Calculated properties

At the HSE06 level, tetragonal As2 La1 Ni1 (space group P4/nmm) (-1% biaxial strain in the (001) plane) shows a V/N of 20.2 Å³/atom.
At the HSE06 level, hexagonal Ge1 Pd1 Ti1 (space group P-62m) shows a V/N of 15.4 Å³/atom. As measured, it has a volume of 15.52 Å³/atom (293 K, diffraction).
According to SevenNet-l3i5 (machine-learned potential), trigonal Co1 Ni1 Sb4 V2 (space group P-3m1) has a V/N of 18.7 Å³/atom.
At the HSE06+D3 level, orthorhombic C6H11NO2 (space group Pna21) shows a V/N of 7.7 Å³/atom.